DFT results

[DFT-r2SCAN] FeNi2Zn [P4/mmm]: net magnetic moment μ = 1.03 Bohr magnetons per atom
[DFT-HSE06] TlBa2NbO6 [Fm-3m]: volume per atom = 14.8 Å³/atom
[DFT-r2SCAN] Pr3SmPd2Sn2O14 [Pmm2], neutral V_O, oxygen-rich environment: formation energy = 2.42 eV
[DFT-PBEsol] Mg2Zr7C3N6 [P-31m]: bulk modulus = 223 GPa
[DFT-r2SCAN] ZrSn3O8 [Pmn2_1], (041) surface: E_surf = 1.34 J/m²
[DFT-r2SCAN] Ni11CuSn2Te2Se2 [P4mm]: density ρ = 8.51 g cm⁻³, cohesive energy = 4.11 eV/atom, D(EF) = 0.522 per eV per atom
[r2SCAN+U] Sr2Ca3V3O13 [P-3]: calculated smallest valence-to-conduction band separation at the same k-point = 2.60 eV
[SCAN] LaMnSi3 [I4mm]: volume per atom = 17.9 Å³/atom
[r2SCAN+rVV10] Ag2CdSiTe2Se2 [C2], (100) surface (remark: may be polar): E_surf = 0.80 J/m²
[HSE06+D3] BiInF8 [P-1]: volume per atom = 15.9 Å³/atom
[DFT-r2SCAN] ScTa2N2 [R-3m], Cu in dilute solid solution: enthalpy of solution of Cu = 2.56 eV, Cu solution enthalpy at saturation = 2.69 eV, misfit volume of Cu = -1.3 Å^3, solution enthalpy difference (at saturation minus from the element) = 0.13 eV
[DFT-r2SCAN] cubic tantalum monocarbide: fully quasi-harmonic mean linear thermal expansivity at T = 300 K computed with r2SCAN = 6.2 10⁻⁶/K, proportion of the positive part of the thermal expansion coefficient α at 300 K cancelled by phonons with Grüneisen parameter γ < 0, from the r2SCAN functional = 0.00 % [measured: linear thermal expansion coefficient = 6.29 10⁻⁶/K (fcc)]
[DFT-HSE06] orthorhombic La2TiO5: volume per atom = 15.4 Å³/atom [measured: volume = 15.46 Å³/atom (293 K, diffraction)]
[r2SCAN+rVV10] LiSr4BiTe3 [Pbcm], neutral Te vacancy, Te-rich: formation energy = 4.64 eV
[DFT-r2SCAN] CuAlGe2N4 [Pc], (010) surface: IP = 4.83 eV
[DFT-r2SCAN] Ti4V2Ga2Ge4C3 [Cmc2_1]: net magnetic moment μ = 0.00 Bohr magnetons per atom
[DFT-HSE06] SrFeO4 [I41/a]: calculated smallest valence-to-conduction band separation at the same k-point = 3.08 eV
[DFT-r2SCAN] Ti2Re3Al [P63/mmc]: net magnetic moment μ = 0.00 Bohr magnetons per atom
[DFT-r2SCAN] Sc2Mg3Sn3 [P63/mcm], (11-22) surface: work function φ = 4.14 eV
[r2SCAN+rVV10] LiCdZnTe3 [P-3m1], (11-22) surface: E_surf = 0.27 J/m²
[DFT-r2SCAN] NbW2B [Cmcm], (101) surface: work function φ = 4.67 eV
[DFT-r2SCAN] Ti2AlSi3 [Amm2]: enthalpy of formation = -0.55 eV/atom
[DD-RSH-CAM with spin-orbit coupling] Ti2RuIr2Ge2 [I-42d]: calculated minimum direct energy gap less the fundamental gap with the dielectric-dependent range-separated hybrid DD-RSH-CAM = 0.00 eV
[r2SCAN+rVV10] Ba3CoO5 [P4/ncc], (112) surface: E_surf = 1.03 J/m²